Computed values

## cubic scandia
HSE06 hybrid DFT results
high-frequency dielectric constant ε∞: 3.91
lab value: electronic permittivity = 4 (from n squared)

## rocksalt lead telluride (Fm-3m, cubic), on the r2SCAN+rVV10 structure
r2SCAN+rVV10 with independent particles and G0W0's gap results
high-frequency dielectric constant ε∞: 21.3
lab value: electronic permittivity = 32

## tetragonal silver thiogallate
r2SCAN meta-GGA results
high-frequency dielectric constant ε∞: 6.25
lab value: electronic permittivity = 5.7 (optical reflectivity)

## lead(II) oxide (P4/nmm, tetragonal)
r2SCANh results
high-frequency dielectric constant ε∞: 5.24

## LiIO3 (P63)
r2SCAN meta-GGA results
high-frequency dielectric constant ε∞: 3.43
lab value: electronic permittivity = 3.61 (in the basal plane, measured optical dielectric tensor)

## gadolinium calcium oxyborate (Cm, monoclinic)
RPBE results
high-frequency dielectric constant ε∞: 3.17

## chalcopyrite cadmium germanium phosphide, on the r2SCAN structure
r2SCAN with spin-orbit coupling results
remark: by independent particles and with the shift to HSE06's gap
high-frequency dielectric constant ε∞: 10.1
lab value: electronic permittivity = 9.85 (chalcopyrite)

## euclase (BeAlSiO4(OH))
DFT (PBEsol) results
high-frequency dielectric constant ε∞: 2.92

## zincblende aluminum arsenide (F-43m, cubic), on the r2SCAN+D4 structure
r2SCAN meta-GGA results
high-frequency dielectric constant ε∞: 8.17
lab value: electronic permittivity = 8.2 (zinc-blende)

## hexagonal perovskite Ba5Nb4O15
r2SCANh results
high-frequency dielectric constant ε∞: 4.42

## double perovskite lanthanum magnesium titanate
HSE06+D3 results
high-frequency dielectric constant ε∞: 4.50

## double perovskite strontium aluminum niobate
RPBE results
high-frequency dielectric constant ε∞: 4.56

## langasite-type STGS
PBE+D3 results
high-frequency dielectric constant ε∞: 3.45

## Ba3V4O13 (C2/c)
revPBE+D3 results
high-frequency dielectric constant ε∞: 3.47

## Li2SO4·H2O (P21, monoclinic)
PBE0 results
high-frequency dielectric constant ε∞: 2.12

## CTGS (P321, trigonal)
revPBE results
high-frequency dielectric constant ε∞: 3.46

## chalcopyrite CuGaS2 (I-42d)
HSE06+D3 results
high-frequency dielectric constant ε∞: 6.36
lab value: electronic permittivity = 6.15 (chalcopyrite)

## B3 aluminum antimonide
HSE06+D3 results
high-frequency dielectric constant ε∞: 9.78
lab value: electronic permittivity = 10.2 (cubic)

## gadolinium cuprate (I4/mmm, tetragonal), on the r2SCAN structure
r2SCAN with independent particles and HSE06's gap results
high-frequency dielectric constant ε∞: 5.11
lab value: electronic permittivity = 5.9 (single crystal, in the basal plane, 300 K, infrared reflectance)

## sillenite Bi12GeO20
DFT (PBE) results
high-frequency dielectric constant ε∞: 6.17

## wurtzite cadmium sulphide, on the r2SCAN+rVV10 structure
r2SCAN+rVV10 with independent particles and G0W0's gap results
high-frequency dielectric constant ε∞: 5.05
lab value: electronic permittivity = 5.32

## Ag2Mo2O7 (P-1)
HSE06 hybrid DFT results
remark: it relaxed far from the starting structure
high-frequency dielectric constant ε∞: 4.21

## lithium barium fluoride (Pm-3m, cubic)
r2SCAN meta-GGA results
high-frequency dielectric constant ε∞: 2.50

## strontium azide (Fddd, orthorhombic)
RPBE results
high-frequency dielectric constant ε∞: 2.73